Formation energy, by material and method

### cubic Laves phase MgCu2
| source | value | notes |
|---|---|---|
| DFT-PBE | -0.149 eV/atom | calculated |
| DFT (LDA) | -0.146 eV/atom | calculated |
| hybrid DFT (HSE06) | -0.13 eV/atom | calculated |
| PET-OMat-S (machine-learned potential) | -0.141 eV/atom | calculated |
| DFT (r2SCAN) | -0.126 eV/atom | calculated |
| PBE0 | -0.125 eV/atom | calculated |
| LAK | -0.099 eV/atom | calculated |
| r²SCAN+D3 | -0.12 eV/atom | calculated |
| measured | -33.9 kJ/mol, or -0.117 eV/atom | formation enthalpy, MgCu2 type (C15), 298 K |
| measured | -34.79 kJ/mol, or -0.1202 eV/atom | formation enthalpy, powder, solution calorimetry in liquid aluminium |
| measured | -33.55 kJ/mol, or -0.1159 eV/atom | formation enthalpy, calorimetry |
| measured | -35 kJ/mol, or -0.12 eV per atom | formation enthalpy, by solution calorimetry in liquid aluminium |

### corundum-type In2O3 (R-3c)
| source | value | notes |
|---|---|---|
| DFT-PBE | -1.537 eV/atom | calculated |
| DFT (r2SCAN) | -1.83 eV/atom | calculated |
| MACE-MPA-0 (machine-learned potential) | -1.724 eV/atom | calculated |
| DFT (LDA) | -1.914 eV/atom | calculated |
| r²SCAN+U | -1.918 eV/atom | calculated |
| revPBE | -1.391 eV/atom | calculated |
| PBEsol+D3 | -1.693 eV/atom | calculated |
| hybrid DFT (HSE06) | -1.607 eV/atom | calculated |
| measured | -925.92 kJ/mol, or -1.9193 eV/atom | formation enthalpy, α, 298 K |

### MgAl2O4 spinel (Fd-3m)
| source | value | notes |
|---|---|---|
| RPA@r²SCAN | -3.36 eV/atom | calculated |
| PBE0 | -3.121 eV/atom | calculated |
| HSE06+D3 | -3.187 eV/atom | calculated |
| hybrid DFT (HSE06) | -3.105 eV/atom | calculated |
| DFT (r2SCAN) | -3.254 eV/atom | calculated |
| DFT-PBE | -2.952 eV/atom | calculated |
| DFT (LDA) | -3.35 eV/atom | calculated |
| OFR2 | -3.048 eV/atom | calculated |
| measured | -2310.4 kJ/mol, or -3.4208 eV/atom | formation enthalpy, spinel, 298 K |
| measured | -2300.3 kJ/mol, or -3.4059 eV/atom | formation enthalpy, spinel, 298 K, internally consistent dataset, optimised value |
| measured | -2288 kJ/mol, or -3.3876 eV/atom | formation enthalpy, spinel, 298 K |
| measured | -553 kcal/mol, or -3.43 eV/atom | formation enthalpy, spinel, 298 K |

### MgO2 (Pa-3)
| source | value | notes |
|---|---|---|
| DFT-PBE | -1.679 eV/atom | calculated |
| DFT (r2SCAN) | -1.87 eV/atom | calculated |
| r²SCANh | -1.87 eV/atom | calculated |
| DFT-PBEsol | -1.815 eV/atom | calculated |
| PBE0 | -1.738 eV/atom | calculated |
| r²SCAN+U | -1.969 eV/atom | calculated |
| MACE-MPA-0+D3(BJ) (machine-learned potential) | -1.93 eV/atom | calculated |
| DFT (LDA) | -2.048 eV/atom | calculated |
| measured | -148.9 kcal/mol, or -2.152 eV/atom | formation enthalpy, 298 K |
| measured | -622 kJ/mol, or -2.15 eV/atom | formation enthalpy, 298 K |